Computed values

Mg$_2$FeRh$_4$Ge (space group P4/mmm), neutral $\mathrm{Vac_{Ge}}$ center, 32-atom cell, μ$_i$ = μ$_i$(pure element) | GAM (remark: doubtful: it includes the strain energy of another functional's geometry) | defect formation energy 4.72 eV
YNbSn (space group P4/nmm), (100) surface plane, 6.2-Å-thick slab | DFT-HSE06 | calculated band gap 0.00 eV
Cr2Fe (space group Fmmm) | PBEsol+DMFT | largest lasting moment of a d shell in the paramagnet 1.387 μB | largest instantaneous moment of a d shell 2.162 μB | mass enhancement of the quasiparticles 2.850
LaRhGa (space group P4/nmm), (100) surface, 8.6 Å film | PET-MAD-S 1.6 (machine-learned potential) | surface energy 1.05 J/m²
Ni6SnSe2 (space group I4mm), (100) surface, 3.6 Å film | DFT-PBEsol | work function 4.60 eV
skippenite (Bi2Se2Te) (space group R-3m) | HSE06+D3(BJ) | calculated widest gap near the Fermi level 1.060 eV | calculated gap between filled and empty levels 1.060 eV [lab value: Bi2Se2Te (alloy, R-3m): band gap 0.25 eV (ARPES at 10-80 K)]
In3N2P (space group P3m1), Si substituting for In (site 3 of 6), 1 in 18 | DFT-r2SCAN | lattice constant a 3.727 Å | lattice constant c 18.26 Å | mean distance from the doped site to its nearest neighbour 1.751 Å | change in volume per atom -1.419 %
Pt$_8$Cu (space group I4/mmm) | DFT-r2SCAN | density of states within about 0.4 eV of the Fermi level 1.217 states/eV per atom | shear modulus (Hill average) 80.18 GPa | Young's modulus (Hill average) 218.2 GPa | elastic constant C11 378.7 GPa | elastic constant C12 182.2 GPa | elastic constant C13 223.2 GPa
IrIn3 (space group P42/mnm), Hg substituting for In (2-fold site), 1 in 24 | DFT-r2SCAN | substitution energy 0.00 eV
Ta$_4$Ru$_5$Zn (space group P4/mmm), (110) surface plane, 6.7-Å-thick slab | DFT-PBEsol (remark: doubtful) | density of states within about 0.2 eV of the Fermi level 0.733 states/eV per atom
BaH4O2Br2 (space group C2/c), neutral H vacancy (site 1 of 2), 36-atom cell | DFT (LDA) | calculated widest gap near the Fermi level 3.430 eV | calculated gap between filled and empty levels 0.790 eV
Hf$_5$RuRh$_4$, (110) film, around 9 angstroms thick, outermost rhodium swapped out for copper | DFT-PBEsol | work function 4.01 eV